DFT results

Crystal & Space group & Case & Functional & Remark & Result & experiment \\
\hline
zinc-blende GaP & F-43m & -2% biaxial strain in the (110) plane & LDA & without LO-TO splitting & highest optical phonon frequency at Γ 385 cm⁻¹ & unstrained GaP (zinc blende, F-43m): highest zone-centre phonon 367.3 cm⁻¹ (300 K, Raman scattering) \\
CuAlTi$_2$O$_6$ & R3 & - & r2SCAN+D3(BJ)-ATM & - & V/N 9.7 Å3/atom & - \\
hexagonal Gd$_2$O$_3$ & - & - & PBEsol & - & V/N 13.9 Å3/atom & Gd2O3 (Ia-3): volume 15.80 Å³/atom (293 K, diffraction) \\
MnFePd & Fmm2 & - & MACE-MPA-0 (machine-learned potential) & - & compression modulus 111 GPa & - \\
AuCuSn$_8$ & C222 & +2% uniaxial strain along [100] & optB88-vdW & - & energy relative to the unstrained structure 1.879 meV atom⁻¹; uniaxial stress (+ tensile, − compressive) 0.817 GPa & - \\
Cl8TaY & P2, monoclinic & - & PBEsol & doubtful & effective mass of electrons 2.42 m_0 & - \\
MoCrSb4 & P2 & - & PBE & - & magnetic moment 0.00 μB/atom & - \\
Si$_2$GeO$_6$ & C2 & +1.6% biaxial strain in the (001) plane & r2SCAN & - & longest Ge bond length in the first coordination shell 1.738 Å; relative change in the (001) interplanar spacing -0.563 % & - \\
Y$_2$Sc$_2$InGa$_2$N$_7$ & Imm2 & -1% biaxial strain in the (010) plane & r2SCAN & - & hole conductivity effective mass (directional harmonic mean) 0.511 m_0; energy relative to the unstrained structure 3.047 meV atom⁻¹; average in-plane stress (tensile positive) -4.178 GPa & - \\
MnO6Ti2Zn & R3, rhombohedral & - & MACE-MPA-0 (machine-learned potential) & without LO-TO splitting & highest optical phonon frequency at Γ 671 cm⁻¹ & - \\
ZrTi$_3$NbN$_5$ & I4mm & -3% biaxial strain in the (001) plane & LDA & - & DOS within ~0.2 eV of E$_F$ 0.336 states/eV per atom & - \\
MnBiSbTe$_4$ & - & nanosheet & HSE06 & - & VBM depth below vacuum 5.15 eV & - \\
LaNbO4 & P-4m2 & - & r2SCAN & without LO-TO splitting & highest optical phonon frequency at Γ 642 cm⁻¹ & LaNbO4 (C2/c): highest zone-centre phonon 803 cm⁻¹ (at room temperature, by Raman spectroscopy, on a polycrystal) \\
8H-ZnS & - & +4.5% uniaxial strain along [0001], other dimensions held & PBE & - & total (electronic + ionic) dielectric constant 10.1 & unstrained ZnS (zincblende, F-43m): static permittivity 8.5 \\
Sn$_2$ZrS$_6$ & P$\bar{3}$m1 & - & PBE+D3(BJ) & without LO-TO splitting & highest optical phonon frequency at Γ 355 cm⁻¹ & - \\
ordered HgS$_{0.6}$Se$_{0.4}$ & I$\bar{4}$m2 & - & r2SCAN & - & G$_{Hill}$ 13.93 GPa; modulus of elasticity (Hill average) 38.53 GPa; elastic constant C$_{11}$ 79.92 GPa; elastic constant C$_{12}$ 35.69 GPa; elastic constant C$_{13}$ 49.96 GPa; elastic constant C$_{33}$ 63.70 GPa & - \\
CoAgCu$_2$ & R$\bar{3}$m & - & PBE & doubtful: it includes the strain energy of another functional's geometry & E$_{form}$ 0.24 eV/atom & - \\
ordered CaZr$_{0.5}$Ti$_{0.5}$O$_3$ & P4/mmm & - & PBE & doubtful & hole conductivity effective mass (directional harmonic mean) 1.461 m_0 & - \\
Mg$_2$VMn$_2$O$_8$ & Pmn2$_1$ & - & r2SCAN & - & maximum spin magnetic moment on a single atom 2.940 μ_B & - \\
NaC & I4$_1$/acd & +1.5% biaxial strain in the (001) plane & HSE06@PBE & - & calculated min. direct gap 4.785 eV & - \\
Cs$_2$InNiF$_6$ & Fm$\bar{3}$m & - & PBE+U & - & cell length a 8.889 Å & - \\
ScTaO$_4$ & P$\bar{4}$m2 & on the lattice of YTaO4 & revPBE & doubtful & effective mass of electrons 0.70 m_0 & - \\
Ta$_4$V$_2$C$_3$N$_3$ & P$\bar{6}$2m & - & SevenNet-l3i5 (machine-learned potential) & - & G$_{Hill}$ 124.1 GPa; modulus of elasticity (Hill average) 322.7 GPa; elastic constant C$_{11}$ 383.1 GPa; elastic constant C$_{12}$ 160.9 GPa; elastic constant C$_{13}$ 175.3 GPa; elastic constant C$_{33}$ 726.1 GPa & - \\
YIn$_2$Cu$_3$O$_6$ & C2/m & -1.2% uniaxial strain along [001] & PBEsol & - & V/N 14.2 Å3/atom & - \\
ordered Sn$_{0.5}$Si$_{0.5}$C & R3m & - & PBEsol & - & cell length a 3.323 Å; c lattice constant 16.38 Å; theoretical density 5.435 g cm⁻³; avg. NN distance r$_{NN}$ 1.951 Å & - \\
CuCo$_2$Pd & P4mm & - & LDA & - & DOS within ~0.2 eV of E$_F$ 0.846 states/eV per atom; average band velocity magnitude at E$_F$ 3.405 10⁵ m/s; spin polarization P close to the Fermi level -54.98 %; maximum spin magnetic moment on a single atom 1.645 μ_B & - \\
Ga3ScO6 & R3 & - & PBEsol & - & hole conductivity effective mass (directional harmonic mean) 2.164 m_0 & - \\
PrBi$_2$O$_4$I & P4/mmm & - & PBEsol & - & magnetic moment 0.23 μB/atom & - \\
SnPbO$_2$ & Cmc2$_1$ & +4.5% biaxial strain in the (001) plane & vdW-DF-C09 & - & V/N 18.2 Å3/atom & - \\
TaNb & Cmmm & +2.25% shear strain between [010] and [001] & PBEsol & - & avg. NN distance r$_{NN}$ 2.835 Å; shortest center-to-vertex distance in the Ta coordination polyhedron 2.835 Å; longest Ta bond length in the first coordination shell 2.842 Å & - \\
SnSiO4 & Pmn21 & - & HSE06@PBE & - & calculated band-gap energy 3.89 eV & - \\
InN & - & - & GFN1-xTB (tight binding) & - & V/N 17.4 Å3/atom & volume 15.39 Å³/atom (diffraction) \\